First-principles data

Compound, Space group, System, Theory, Calculated smallest valence-to-conduction band gap at the same k-point [eV], experimental value
SrCaO2, P4/mmm, at 6 GPa, AM05, 3.208, -
tetragonal ordered Hg0.5Zn0.5Te, P-4m2, -, evGW@r2SCAN, 0.954, -
trigonal ordered In0.5Al0.5P, P3m1, -, HSE06, 2.443, "In0.5Al0.5P (zincblende random alloy, F-43m): smallest direct gap 2.6 eV (film, low-temperature optical absorption)"
monoclinic ordered K1.5Na0.5S2O5, Pm, -, PBEsol, 3.319, -